DFT results

## copper indium telluride (CuInTe2) in I-42d, No. 122, +2% biaxial strain in the (001) plane
HSE06 results
calculated band gap: 0.93 eV
experiment: unstrained CuInTe2 (I-42d): band gap = 1.06 eV

## HfSc2MgO6 in P-6m2, No. 187
r2SCAN results
calculated band gap: 0.83 eV

## Nb2Re2S7Te in Pm, +0.5% uniaxial strain along [010]
r²SCAN+D3(BJ) results
calculated band gap: 0.51 eV

## MnMgSe2 in P-4m2, No. 115, at 3 GPa
LDA results
calculated band gap: 0.42 eV